[r2SCAN] Hf3Ni7 [P-1]: volume = 13.2 Å³ per atom
[HSE06+D3] Sb8Se3S9 [P-1]: volume = 23.6 Å³ per atom
[r2SCAN] Ag3Au4 [Immm]: volume = 17.4 Å³ per atom
[r2SCAN] BaMg2O3 [Immm]: volume = 13.2 Å³ per atom
[r2SCAN] AlZr7N8 [Fm-3m]: volume = 11.7 Å³ per atom
[r2SCAN] BiThTe [P4/nmm]: volume = 31.6 Å³ per atom
[optB86b-vdW] BiGa7P8Se32 [I222]: volume = 27.9 Å³ per atom
[r2SCAN] Al7W12TcO48 [P1]: volume = 15.6 Å³ per atom
[r²SCAN+rVV10] Ba4GeAs4 [P-43n]: volume = 33.4 Å³ per atom [experiment: volume 33.56 Å³/atom (diffraction)]
[r2SCAN] Hf3Ga3C5 [P6_3/mmc]: volume = 12.3 Å³ per atom
[r2SCAN] calcite-type AlBO3: volume = 7.9 Å³ per atom [experiment: volume 7.91 Å³/atom (diffraction)]
[r2SCAN] Zn2V2O7 [Fd-3m]: volume = 10.2 Å³ per atom [experiment: Zn2V2O7 (C2/m): volume 12.71 Å³/atom (diffraction)]
[r2SCAN] Hf36GaSn18P17 [P-3m1]: volume = 20.5 Å³ per atom
[r2SCAN] BaMg5Hg2 [Immm]: volume = 26.3 Å³ per atom
[r2SCAN] Ba2InO4 [I4/mmm]: volume = 16.9 Å³ per atom
[r2SCAN] Zr2NbAlB8 [P6/mmm]: volume = 9.6 Å³ per atom